Computed values

crystal, space group, system, method, remark, magnetic moment [μ_B/atom], lab value
OsHCl6, C2/m, at 2 GPa, SCAN, -, 0.00, -
Cu2Si2S3O3, Pmm2, -, TM, -, 0.04, -
FeTaF6, Fm-3m, uniaxial [001] strain of -2%, PBEsol, -, 0.38, -
Heusler MnCo2Si, -, -, v2-sregTM, -, 1.25, "saturation moment per atom = 1.248 μB (L2_1 full Heusler, 100 K, SQUID magnetometry)"
PdRhCo3, Cmmm, -, r2SCAN, -, 1.38, -
CdCrSn, P4/nmm, -, PBEsol+SOC, -, 0.00, -
Co2In3, P-3m1, -, HSE06, -, 0.76, -
fct CoPt, -, -, HSE12s, -, 1.29, net moment = 1.2 μB/atom
IrPtRu2Ni4Si4, I4mm, -, TPSS, -, 0.10, -
VTe2, P-3m1, +2.4% shear strain between [1-100] and [0001], HISS, -, 0.54, -
NbCoPdSi2, I-4m2, -, r2SCAN, -, 0.24, -
HfMnCuRh, F-43m, -, mBEEF, -, 1.15, -
NiCo2GeSi2, P4mm, -, r2SCAN, -, 0.29, -
InFeB2O6, R-3, uniaxial [11-20] strain of +1%, HSE06, not the ground state, 0.50, -
D03-ordered Fe3Al, -, +2% equibiaxial strain in (001), SCAN, -, 1.82, unstrained Fe3Al (Fm-3m): saturation moment per atom = 1.3 μB
GdCuOSe, P4/nmm, uniaxial [100] strain of +1.5%, AM05+U, -, 1.75, -